First-principles data

DFT-PBEsol run on tetragonal rutile vanadium dioxide (remark: doubtful) finished: crystal density = 4.804 g/cc, average nearest-neighbor distance = 1.897 Å, cell parameter a = 4.571 Å, unit-cell parameter c = 2.744 Å, average of the 6 shortest interatomic distances from the V site = 1.905 Å; vs measured: density = 4.65 g/cm³ (tetragonal, theoretical density), a = 4.555, c = 2.851 Å (rutile, metallic phase, above 340 K)
rev-vdW-DF2 run on O6Pb3Te (P21/m, no. 11) finished: crystal density = 7.699 g/cc, average nearest-neighbor distance = 2.064 Å, cell parameter a = 7.392 Å, cell parameter along the b axis = 5.839 Å, unit-cell parameter c = 8.977 Å, lattice angle β of the conventional cell = 109.8 degrees
DFT-r2SCAN run on AlGa3In2N6 (P31m, no. 157), uniaxial strain ∥ [1-100]: -1.5% finished: average electron effective mass = 0.16 m0
PBE+D3 run on HgS3TeZn3 (Cm, no. 8) finished: heat of formation = -0.55 eV atom⁻¹
DFT-PBE run on S3SeTe2Zn6 (P31m, no. 157) finished: lowest q = 0 optical phonon frequency ν_opt (minus sign if imaginary) = 54.07 cm⁻¹
PET-OMat-S (machine-learned potential) run on Th2Zn (I4/mcm, no. 140) finished: bulk modulus K = 67 GPa
DFT-r2SCAN run on Co2CuPd (P4mm, no. 99) finished: net spin moment = 0.98 Bohr magnetons per atom
PET-OMat-S (machine-learned potential) run on O8Ti2VW (C2/m, no. 12), -0.5% (010) biaxial strain finished: strain energy = 0.488 meV atom⁻¹, half-trace of the in-plane stress tensor (compression negative) = -1.482 GPa
DFT-PBEsol run on lutetium tantalate (Pc, no. 7) (remark: doubtful: it includes the strain energy of another functional's geometry) finished: heat of formation = -3.32 eV atom⁻¹
HSE06@PBE run on Ba3Hf2O9Zr (P4/mmm, no. 123) finished: calculated direct band gap = 5.430 eV
DFT-PBEsol run on As2Ca4Se (P-6m2, no. 187) (remark: doubtful: the gap is so narrow that the bands may be crossed or inverted) finished: calculated direct band gap = 0.293 eV
DFT-PBE run on hcp copper, at p = 9 GPa finished: volume per atom = 11.3 Å3/atom; vs measured: Cu (Fm-3m) at ambient pressure: volume = 11.83 Å³/atom (diffraction)
DFT (LDA) run on B3Ca3LiMgN6 (R-3m, no. 166) finished: calculated energy gap = 2.00 eV
DFT-PBE run on Cs4I12SnTi (R-3m, no. 166) finished: volume per atom = 47.3 Å3/atom
DFT-PBEsol run on ordered GaTe0.5Se0.5, atomically thin sheet, +2% in-plane uniaxial strain perpendicular to the shortest lattice vector finished: strain energy = 2.360 meV atom⁻¹, uniaxial stress (tension positive) = 1.220 N/m
DFT-PBEsol run on GeCoSi (F-43m) finished: θD^el = 397.0 K
rSCAN run on W4Ag (I4/m) finished: electronic density of states near the Fermi level (within about 0.2 eV) = 0.741 states/eV per atom
DFT-PBEsol run on ordered Na0.8Li0.2F (I4/mmm, no. 139) finished: volume per atom = 11.8 Å3/atom
PBE+D3(BJ) run on Cl6CsPb2Rb (P4/mmm, no. 123) finished: average electron effective mass = 0.26 m0
PET-OMat-S (machine-learned potential) run on lithium thioindate (R3m, no. 160) (remark: without LO-TO splitting) finished: highest phonon wavenumber at q = 0 (without LO–TO splitting) = 389 cm⁻¹; vs measured: LiInS2 (Pna21): highest zone-centre phonon = 400 cm⁻¹ (at room temperature, by infrared reflectivity, on a single crystal)
DFT-r2SCAN run on BaO9Sr2Ti3 (P4/mmm, no. 123), -0.8% (001) biaxial strain finished: calculated energy gap = 2.22 eV
LAK run on simple cubic antimony finished: volume per atom = 31.5 Å3/atom; vs measured: volume = 31.55 Å³/atom (diffraction)
PBE+rVV10L+U run on O8Si3Zr (C2, no. 5) (remark: doubtful) finished: hole eff. mass (directional harmonic avg.) = 3.617 m0
SevenNet-0 (machine-learned potential) run on CoFe2Pd (P-6m2, no. 187) finished: bulk modulus K = 183 GPa
PET-OMAD-S (machine-learned potential) run on Ge6S5Se (P-3m1, no. 164) finished: lowest q = 0 optical phonon frequency ν_opt (minus sign if imaginary) = -86.93 cm⁻¹
PBE0 run on Ba2O6PbTi (Pmm2, no. 25) finished: calculated direct band gap = 2.553 eV
DFT-r2SCAN run on TlAg3Se2 (C2/m), -1.6% biaxial strain in the (001) plane finished: strain energy = 1.842 meV atom⁻¹, half-trace of the in-plane stress tensor (compression negative) = -0.776 GPa
WC run on CrO3V (R32, no. 155) finished: net spin moment = 0.00 Bohr magnetons per atom
PET-OMat-S (machine-learned potential) run on Ba2PS6Ta (R-3, no. 148) finished: volume per atom = 23.2 Å3/atom
RPBE run on Ti2O3 (R3m) finished: net spin moment = 0.16 Bohr magnetons per atom
DFT-PBE run on HfO5W (Pmn21, no. 31) (remark: doubtful: it includes the strain energy of another functional's geometry) finished: heat of formation = -2.71 eV atom⁻¹
DFT-PBE run on AlGaO3 (Cm, no. 8) (remark: doubtful: it includes the strain energy of another functional's geometry) finished: heat of formation = -2.33 eV atom⁻¹